DFT results

AlSF [P4_2/mmc, no. 131] was studied in DD-r2SCANH, where its calculated band gap equals 5.2 eV.
orthorhombic SrPbO3 [Pnma, no. 62] (start: r²SCAN) was studied in GW (G₀W₀@r2SCAN), where its calculated band gap equals 1.6 eV. As measured, it has a band gap of 1.76 eV (optical).
Cu3ScS3 [P-31m, no. 162] was studied in HSE06 hybrid DFT, where its calculated band gap equals 2.0 eV. As measured, Cu3ScS3 (trigonal, P-3) has a band gap of 1.86 eV (thermal gap from conductivity).
BaCaY2F10 [Cc] was studied in r2SCAN+rVV10, where its calculated band gap equals 7.7 eV.
Within DD-RSH-CAM with spin-orbit coupling, NaSr6O6F [R-3] is found to have a calculated band gap of 6.8 eV.
Within r2SCAN meta-GGA, Na4Li5Mg6GaSb8O32 [I-4, no. 82] is found to have a calculated band gap of 3.1 eV.
Within HSE06 hybrid DFT, zinc-blende BP is found to have a calculated band gap of 2.0 eV. As measured, it has a band gap of 2.0 eV (298 K).
SrLa2ZnO5 [I4/mcm] was studied in HSE06 hybrid DFT, where its calculated band gap equals 4.8 eV.
Ca15Mg6Sb4As2S12 [P3, no. 143] was studied in HSE06 hybrid DFT, where its calculated band gap equals 1.6 eV.
Within r2SCAN meta-GGA, PbTiI6 [P-3m1, no. 164] is found to have a calculated band gap of 2.1 eV.
Gd12Mg3Al10Si6O48 [R-3, no. 148] was studied in HSE06 hybrid DFT, where its calculated band gap equals 5.7 eV.
Within HSE06+D3, W2PO8F [C2, no. 5] is found to have a calculated band gap of 2.8 eV.
Within HSE06 hybrid DFT, MgSeO3·2H2O [P2_1/c, no. 14] is found to have a calculated band gap of 6.4 eV.
Within r2SCAN meta-GGA, CoAlO3 [R3c, no. 161] is found to have a calculated band gap of 1.7 eV.
Ba5Hf2S11 [P-1, no. 2] was studied in r2SCAN meta-GGA, where its calculated band gap equals 1.0 eV.
LaBi3S6 [P21/m] was studied in HSE06 hybrid DFT, where its calculated band gap equals 2.0 eV.
Na2ZnSiSe3S [Pc] was studied in HSE06 hybrid DFT, where its calculated band gap equals 3.4 eV.
Ba24In16P31Cl [P1, no. 1] was studied in r2SCAN meta-GGA, where its calculated band gap equals 1.4 eV.
phenacite-type LiZnAsO4 was studied in HSE06 hybrid DFT, where its calculated band gap equals 5.2 eV.
Within HSE06 hybrid DFT, Si6N7 [P6/m] is found to have a calculated band gap of 3.5 eV.
BaAc6Sb4Te2Se [I4/mmm] was studied in DFT (PBEsol), where its calculated band gap equals 0.0 eV.
Zr2SnO5 [P2_1, no. 4] was studied in HSE06 hybrid DFT, where its calculated band gap equals 2.7 eV.
ZrTiFeNiSb2 [P2_1/m, no. 11] was studied in HSE06 hybrid DFT, where its calculated band gap equals 0.0 eV.
CdNiF6 [R-3, no. 148] (start: r²SCAN) was studied in GW (G₀W₀@r2SCAN), where its calculated band gap equals 4.3 eV.